Simulation summary

Within r2SCAN, tetragonal Rh<sub>4</sub>Cr [I4/mmm] is found to have an electronic density of states near the Fermi level (within about 0.2 eV) of 1.139 states/eV per atom.

Within MS-PBEl, antiperovskite InLa<sub>3</sub>O (at a pressure of 0.5 GPa) is found to have an electronic density of states near the Fermi level (within about 0.2 eV) of 0.572 states/eV per atom.

Within LDA, hexagonal Cu<sub>3</sub>Pd [P6<sub>3</sub>/mmc] is found to have an electronic density of states near the Fermi level (within about 0.2 eV) of 0.328 states/eV per atom and an E − E(I4/mmm) of -0.32 meV/atom.

tetragonal Ga<sub>2</sub>MgSi<sub>2</sub> [I4/mmm] (constrained to the MgGa<sub>2</sub>Al<sub>2</sub> lattice) was studied in mBEEF, where its electronic density of states near the Fermi level (within about 0.2 eV) equals 0.413 states/eV per atom.

Within LDA, Fe3Al [Fm-3m] (+1.2% biaxial strain in the (111) plane) is found to have an electronic density of states near the Fermi level (within about 0.2 eV) of 0.984 states/eV per atom, an average electron speed at the Fermi level of 2.349 10⁵ m/s, a near-E<sub>F</sub> spin polarization of -53.86 % and a maximum site-projected spin moment of 2.441 μ_B. When unstrained Fe3Al (Fm-3m) is measured, the ordered moment is 1.5 μB (for Fe).

tetragonal Al<sub>2</sub>Nb<sub>2</sub>Ti [P4/mbm] was studied in PBEsol, where its electronic density of states near the Fermi level (within about 0.2 eV) equals 0.777 states/eV per atom, its Voigt–Reuss–Hill shear modulus equals 99.04 GPa, its VRH-averaged elastic modulus E equals 243.6 GPa, its elastic stiffness constant C<sub>11</sub> equals 266.1 GPa, its elastic stiffness constant C<sub>12</sub> equals 74.17 GPa and its elastic stiffness constant C<sub>13</sub> equals 110.8 GPa.

Within PBEsol, hexagonal Cu<sub>2</sub>Ca<sub>2</sub>AsSb [P-6m2] (+1.2% biaxial strain parallel to (10-10)) is found to have an electronic density of states near the Fermi level (within about 0.2 eV) of 0.197 states/eV per atom, a strain-induced change in total energy of 2.234 meV/atom and a mean in-plane stress (negative in compression) of 1.389 GPa.

tetragonal dinickel boride (Ni<sub>2</sub>B) [I4/mcm] was studied in LDA+SOC, where its electronic density of states near the Fermi level (within about 0.2 eV) equals 0.608 states/eV per atom.

tetragonal Rh<sub>4</sub>V [I4/m] was studied in r2SCAN, where its electronic density of states near the Fermi level (within about 0.2 eV) equals 1.067 states/eV per atom.

Within HSE06, tetragonal NbTa<sub>2</sub>C<sub>2</sub>Si [I4mm] is found to have an electronic density of states near the Fermi level (within about 0.2 eV) of 0.164 states/eV per atom.

Within OFR2, orthorhombic AgAuCa [Imm2] is found to have an electronic density of states near the Fermi level (within about 0.2 eV) of 0.341 states/eV per atom.

Within HSE06, cubic BaNaRb<sub>2</sub>F<sub>6</sub> [Fm-3m] (remark: doubtful: the average over energy may be far from the value at the Fermi level itself, and can even change the other way) is found to have an electronic density of states near the Fermi level (within about 0.2 eV) of 1.156 states/eV per atom.

trigonal SnInSb [P3m1] ([0001] axis strained by +1.5%, remaining dimensions unchanged) was studied in LDA, where its electronic density of states near the Fermi level (within about 0.2 eV) equals 0.393 states/eV per atom, its average electron speed at the Fermi level equals 9.014 10⁵ m/s, its strain-induced change in total energy equals 1.468 meV/atom and its uniaxial stress σ (positive in tension) equals 0.895 GPa.

Within vdW-DF-cx, tetragonal ScSbTe [P4/nmm] (constrained to the ScSbSe lattice) is found to have an electronic density of states near the Fermi level (within about 0.2 eV) of 0.367 states/eV per atom.

rhombohedral SnCu<sub>2</sub>Sb [R-3m] was studied in MS-PBEl, where its electronic density of states near the Fermi level (within about 0.2 eV) equals 0.438 states/eV per atom and its average electron speed at the Fermi level equals 10.81 10⁵ m/s.

tetragonal AuPtLa<sub>2</sub> [P4/mmm] was studied in HISS (remark: doubtful), where its electronic density of states near the Fermi level (within about 0.2 eV) equals 0.625 states/eV per atom and its average electron speed at the Fermi level equals 6.559 10⁵ m/s.

rhombohedral Al<sub>2</sub>RhNi [R3m] (constrained to the NiAgAl<sub>2</sub> lattice) was studied in HSE12s+SOC, where its electronic density of states near the Fermi level (within about 0.2 eV) equals 0.410 states/eV per atom and its average electron speed at the Fermi level equals 5.553 10⁵ m/s.

cubic Sc<sub>2</sub>CuPd [Fm-3m] was studied in AM05, where its electronic density of states near the Fermi level (within about 0.2 eV) equals 0.710 states/eV per atom and its average electron speed at the Fermi level equals 5.076 10⁵ m/s.

Within vdW-DF-cx, Ti2VSi2Ge [Cmmm] is found to have an electronic density of states near the Fermi level (within about 0.2 eV) of 0.619 states/eV per atom.

Within TPSS, orthorhombic MoTa<sub>7</sub> [Cmmm] (-2.4% biaxial strain parallel to (010)) is found to have an electronic density of states near the Fermi level (within about 0.2 eV) of 1.180 states/eV per atom.

V4InGeN2 [P-6m2] was studied in optB86b-vdW, where its electronic density of states near the Fermi level (within about 0.2 eV) equals 0.842 states/eV per atom.

Within LDA, tetragonal AlZnPdRh [P4mm] (at a pressure of 6 GPa) is found to have an electronic density of states near the Fermi level (within about 0.2 eV) of 0.305 states/eV per atom and an average electron speed at the Fermi level of 5.936 10⁵ m/s.

Within PBEsol, V3Ru [Pm-3n] is found to have an electronic density of states near the Fermi level (within about 0.2 eV) of 0.800 states/eV per atom, a Voigt–Reuss–Hill shear modulus of 94.87 GPa, a VRH-averaged elastic modulus E of 251.9 GPa, an elastic stiffness constant C<sub>11</sub> of 426.9 GPa, an elastic stiffness constant C<sub>12</sub> of 152.0 GPa and an elastic stiffness constant C<sub>44</sub> of 73.75 GPa.

β-tin (uniaxially strained by -0.5% along [001]) was studied in SCAN, where its electronic density of states near the Fermi level (within about 0.2 eV) equals 0.451 states/eV per atom, its average electron speed at the Fermi level equals 13.39 10⁵ m/s, its strain-induced change in total energy equals 0.149 meV/atom and its uniaxial stress σ (positive in tension) equals -0.407 GPa.

Within HSE06, orthorhombic AgPdRhZr [Pmmm] is found to have an electronic density of states near the Fermi level (within about 0.2 eV) of 0.160 states/eV per atom, an average electron speed at the Fermi level of 4.858 10⁵ m/s, a Voigt–Reuss–Hill shear modulus of 79.03 GPa, a VRH-averaged elastic modulus E of 206.0 GPa, a ν (Hill average) of 0.303 and a longitudinal sound speed in the polycrystalline material of 5.170 km s⁻¹.

orthorhombic GaSc<sub>2</sub>P [Cmcm] (-1% biaxial strain parallel to (001)) was studied in HSE06, where its electronic density of states near the Fermi level (within about 0.2 eV) equals 0.369 states/eV per atom, its strain-induced change in total energy equals 2.462 meV/atom and its mean in-plane stress (negative in compression) equals -1.946 GPa.

tetragonal AuIn<sub>4</sub>Sb<sub>5</sub> [I-4] was studied in r2SCAN, where its electronic density of states near the Fermi level (within about 0.2 eV) equals 0.404 states/eV per atom.

rhombohedral W<sub>3</sub>Ta<sub>2</sub> [R-3m] was studied in AM05, where its electronic density of states near the Fermi level (within about 0.2 eV) equals 0.529 states/eV per atom.

Within HSE06, tetragonal Nb<sub>3</sub>HfN<sub>4</sub> [I4/mmm] is found to have an electronic density of states near the Fermi level (within about 0.2 eV) of 0.389 states/eV per atom.

Within PBEsol, tetragonal CuPt<sub>4</sub> [I4/mmm] is found to have an electronic density of states near the Fermi level (within about 0.2 eV) of 1.542 states/eV per atom, a Voigt–Reuss–Hill shear modulus of 67.89 GPa, a VRH-averaged elastic modulus E of 187.4 GPa, an elastic stiffness constant C<sub>11</sub> of 388.9 GPa, an elastic stiffness constant C<sub>12</sub> of 188.7 GPa and an elastic stiffness constant C<sub>13</sub> of 225.2 GPa.

trigonal SnGe<sub>3</sub>C<sub>2</sub> [P3m1] (at a pressure of 7.5 GPa) was studied in r2SCAN, where its electronic density of states near the Fermi level (within about 0.2 eV) equals 0.132 states/eV per atom.

the strontium cadmium oxide SrCdO2 [No. 123] was studied in PBEsol, where its electronic density of states near the Fermi level (within about 0.2 eV) equals 0.081 states/eV per atom.